Task: estimate the HSE06 hybrid DFT result for KMo2O2Cl7 (space group C2/c).
Answer: ε∞ 3.02, refraction index 1.74, birefringence δ 0.161, below-bandgap Fresnel reflectance 0.073 and electronic polarizability 28.7 Å³ per formula unit

Q: What does r2SCAN meta-GGA give for K2HAsO4·6H2O (space group Cc)?
A: The ε∞ is 2.18, the ionic dielectric constant is 2.98, the refraction index is 1.48, the birefringence δ is 0.017, the below-bandgap Fresnel reflectance is 0.037 and the electronic polarizability is 18.2 Å³ per formula unit.

Task: estimate the HSE06 hybrid DFT result for chlorargyrite (AgCl).
Answer: ε∞ 4.18, refraction index 2.05, birefringence δ 0.000, below-bandgap Fresnel reflectance 0.118 and electronic polarizability 5.24 Å³ per formula unit
When it is measured, the electronic permittivity is 4 and the refractive index is 2 (infrared).

Task: estimate the HSE06 hybrid DFT result for BaNiCo3O8 (space group R-3m).
Answer: ε∞ 6.41, refraction index 2.53, birefringence δ 1.124, below-bandgap Fresnel reflectance 0.188 and electronic polarizability 27.1 Å³ per formula unit